Computed values

Calculations on orthorhombic Gd4Mo4O11 [Pbam, No. 55] with HSE06 yield a theoretical band gap of 0.75 eV.
Calculations on cubic TbPo [Fm-3m, No. 225] with r²SCAN+rVV10 (remark: 4f moments left out) yield a net magnetic moment μ of 0.00 μB per atom.
Experiment gives TiAu2 (I4/mmm) a volume of 16.74 Å³/atom (diffraction). Calculations on TiAu2 [I4/mmm] (no spin) with r²SCAN yield a cell volume per atom of 16.8 Å³ per atom.
With r²SCAN, we obtain for trigonal Hf36C [P-3m1, No. 164] (ISPIN = 1) a cell volume per atom of 21.8 Å³ per atom.
Calculations on the trigonal Zr6CO2(11-21) surface [P-31m, No. 162] with r²SCAN yield an E_vac − EF of 3.50 eV.
With r²SCAN, we obtain for cubic Y3ZnN [Pm-3m, No. 221] a bulk modulus K of 87 GPa.
Calculations on tetragonal BiIn7As8S32 [I-4, No. 82] with HSEsol yield a ΔHf of -0.25 eV/atom.
Calculations on rhombohedral Mn2Pd3CuIn2 [R3m, No. 160] with r²SCAN yield a ΔHf of -0.43 eV/atom.